When calcium ferrite-type In2SrO4 is calculated with PBE, the formation energy per atom is -1.94 eV per atom. We ran PET-OMATPES (a learned potential that was trained on r2SCAN), at its own relaxed structure and not DFT's on wurtzite MgTe [P63mc] and found that its formation energy per atom is -1.07 eV per atom. In experiments on it, the formation enthalpy is -208 kJ/mol (powder, tabulated experimental enthalpy). We ran r2SCAN on Ti5Ge3 [P63/mcm] and found that its formation energy per atom is -0.75 eV per atom. As measured, it has a formation enthalpy of -558.4 kJ/mol (powder, 298 K, Knudsen effusion mass spectrometry). We ran LAK on Cu3Au-type Cu3Pd and found that its formation energy per atom is -0.09 eV per atom. We ran r2SCAN0 on orthorhombic CaCl2 [Pnnm] and found that its formation energy per atom is -2.79 eV per atom. As measured, CaCl2 (Pnnm) has a formation enthalpy of -795 kJ/mol (hydrophilite, 298 K). We ran r2SCAN-L on B3 BeS and found that its formation energy per atom is -1.18 eV per atom. Experiment gives it a formation enthalpy of -56.1 kcal/mol (sphalerite, powder). We ran BEEF-vdW on Ga2SrS4 [Fddd] and found that its formation energy per atom is -1.22 eV per atom. When Mo5Ge3 [P63/mcm] is calculated with MACE-MPA-0 (a learned potential that was trained on PBE), at its own relaxed structure and not DFT's, the formation energy per atom is -0.03 eV per atom. We ran vdW-DF2 on Nb2K3AsSe11 [Cc] and found that its formation energy per atom is -0.76 eV per atom. We ran vdW-DF-cx on rutile GeO2 [P4_2/mnm] and found that its formation energy per atom is -1.78 eV per atom. In experiments on it, the formation enthalpy is -580.1 kJ/mol (298.15 K). We ran PBE on ZrCa3Si2O9 [P2_1/c] and found that its formation energy per atom is -3.12 eV per atom. We ran AM05 on Mn2BaAs2 [I4/mmm] and found that its formation energy per atom is -0.61 eV per atom. When L12 Ni3Fe [Pm-3m] is calculated with r2SCANh, the formation energy per atom is -0.19 eV per atom. We ran r2SCAN+rVV10 on Al3SrLiN4 [P-1] and found that its formation energy per atom is -1.42 eV per atom. When rhombohedral KIO3 is calculated with r2SCAN+D4, the formation energy per atom is -1.02 eV per atom. Measurements on KIO3 (P1) find a formation enthalpy of -508.4 kJ/mol (298 K). When Pb3BiP3O12 [Cc] is calculated with vdW-DF3-opt2, the formation energy per atom is -2.03 eV per atom. When CrB-type NiZr is calculated with revPBE+D3, the formation energy per atom is -0.46 eV per atom. Measurements on NiZr (Cmcm) find a formation enthalpy of -0.523 eV per atom (give or take 0.016, by direct synthesis calorimetry). We ran revTPSS on CsCl-type CsI and found that its formation energy per atom is -1.62 eV per atom. In experiments on it, the formation enthalpy is -346.6 kJ/mol (298.15 K, evaluated thermochemical data). When melilite-type MgSr2Si2O7 is calculated with r2SCAN0, the formation energy per atom is -3.29 eV per atom. When it is measured, the formation enthalpy is -921.74 kcal/mol, or -3.3309 eV/atom (298 K). When fergusonite NbSmO4 is calculated with PBEsol, the formation energy per atom is -3.21 eV per atom. We ran HSE06, corrected for spin-orbit coupling on Na2Te [Fm-3m] and found that its formation energy per atom is -1.05 eV per atom. As measured, it has a formation enthalpy of -1.21 eV/atom (298 K). We ran PBE on Li2GeO3 [Cmc2_1] and found that its formation energy per atom is -1.97 eV per atom. When skutterudite CoP3 is calculated with BEEF-vdW, the formation energy per atom is -0.44 eV per atom. Experiment gives it a formation enthalpy of -65 kcal/mol (298 K). When hexagonal ErSi2 is calculated with rVV10, the formation energy per atom is -0.37 eV per atom.